## Mg₃Fe₉O₁₆ (magnesium iron oxide) (#21)
r2SCAN meta-GGA results
total magnetic moment per atom: 0.15 μB/atom

## GdYPt2Bi2 (R3m)
WC results
total magnetic moment per atom: 1.17 μB/atom

## SrRuO₃ (strontium ruthenium oxide) (#140)
DFT (PBE) results
total magnetic moment per atom: 0.31 μB/atom
expt.: SrRuO3 (orthorhombic perovskite, Pnma): saturation moment per atom 0.32 μB (single crystal, magnetization)

## Na₂NiP₂O₇ (#15)
r2SCAN meta-GGA results
total magnetic moment per atom: 0.17 μB/atom

## MnAl₂F₉ (manganese aluminum fluoride) (#63)
r2SCAN meta-GGA results
total magnetic moment per atom: 0.33 μB/atom

## Co-Rh-Al compound CoRhAl₂ (#123)
DFT (PBE) results
total magnetic moment per atom: 0.06 μB/atom

## CoCrS₂Br₂, freestanding sheet
DFT (PBEsol) results
total magnetic moment per atom: 0.49 μB/atom

## MnTaNbO6 (P42nm)
SCAN results
total magnetic moment per atom: 0.56 μB/atom